Calculated properties

Formula, Symmetry, System, experimental value, Theory, Remark, Computed band gap [eV]
magnesium cyanamide, "R-3m, #166", +1% isotropic strain within the (0001) plane, -, GW (G₀W₀@PBEsol), -, 6.15
lead dioxide, "Pnnm, #58", under an applied pressure of 4.5 GPa, "PbO2 (β, P42/mnm) at ambient pressure: optical gap = 1.7 eV", HSE06, doubtful, 0.31
A15 Cr3Pt, Pm-3n, at 6 GPa, -, LDA, -, 0.00
Cd1 Hg1 S5 Zn3, "R3m, #160", -, -, r2SCAN+D3(BJ)-ATM+SOC, -, 1.29
Rh1 V1, "Cmcm, #63", -, -, r2SCAN+SOC, -, 0.00
Ga4 Hf1 Sb4 Ta3, "I4mm, #107", -, -, HSE06, -, 0.00
ruthenium dioxide, "P42/mnm, #136", -, "band gap = 0 eV (a metal, no gap)", HISS, -, 0.00
Ag4 Cd1, "Immm, #71", -, -, PBEsol, -, 0.00
cubic perovskite strontium metasilicate, -, under uniaxial strain of -1.5% in the [110] direction, -, AM05, -, 2.79
PdNi2Ga, P4/mmm, -, -, HSE03, doubtful: it relaxed to a cell whose proportions differ from the given one's by over 8%, 0.00
ordered Mg0.8Cd0.2S, "R3m, #160", at the lattice parameters of Mg4CdSe5, -, HSE06, -, 2.90
Cd1 Cu2 Pb1 Se2 Te2, "Fmm2, #42", under an applied pressure of 2 GPa, -, r2SCAN, -, 0.00
C40 CrSi2, P6222, -, "band gap = 0.4 eV (hexagonal C40, quoted from earlier experiments)", HSE06, -, 1.38
Ba2 La1 O6 Ta1, "R-3, #148", -, -, HSE06, -, 5.15
Be2 Li2 P1 Sb1, "P4mm, #99", at the lattice parameters of Li2Be2PAs, -, PBEsol, -, 0.44
ecandrewsite (zinc metatitanate), -, "+2.25% uniaxial deformation along [0001], cell otherwise fixed", unstrained ZnTiO3 (R-3): band gap = 3.1 eV, B3LYP, -, 4.99